Computed values

compound, space group, system, theory, remark, result, experiment
rhombohedral Ru₂CoNi, "R3̄m, No. 166", -, MACE-MPA-0 (machine-learned potential), -, average volume per atom 12.6 Å3/atom, -
Sb₄SSe₂Te₃, -, 2D sheet, PBE, doubtful, valence band maximum below the vacuum level 5.21 eV, -
cubic HfSi, "Fm3̄m, No. 225", -, PBEsol, -, density 9.227 g/cm³; average nearest-neighbor distance 2.649 Å; lattice parameter a 5.298 Å; average distance from the Si site to its 6 nearest neighbors 2.649 Å, "HfSi (FeB type, Pnma): density = 10.27 g/cm³"
fcc Ni, -, -, r²SCAN, -, average volume per atom 10.5 Å3/atom, volume = 10.94 Å³/atom (diffraction)
monoclinic PdCu₅Sn₂, "Pm, No. 6", -1% uniaxial deformation along [100], PBEsol, -, electronic density of states near the Fermi level (within about 0.2 eV) 0.309 states/eV per atom; energy relative to the unstrained structure 0.509 meV/atom; stress along the uniaxial loading direction (positive for tension) -1.253 GPa, -
Ni2GeSi, Pmm2, -, SCAN, -, electronic density of states near the Fermi level (within about 0.2 eV) 0.290 states/eV per atom; Fermi velocity averaged over the Fermi surface 6.188 10⁵ m/s, -
trigonal Mg₄GeSiO₈, "P3m1, No. 156", -, PBEsol, -, minimum optical phonon frequency ω_min at the Γ point (imaginary modes negative) 133.2 cm⁻¹, -
trigonal ordered Mg₀.₅Zn₀.₅O, "P3m1, No. 156", "P3m1 ordered phase, 50% dissimilar pairs", PBEsol+D3(BJ), doubtful: it includes the strain energy of another functional's geometry, "E − E(P3m1 order, 33% unlike pairs) -2.854 meV/atom", -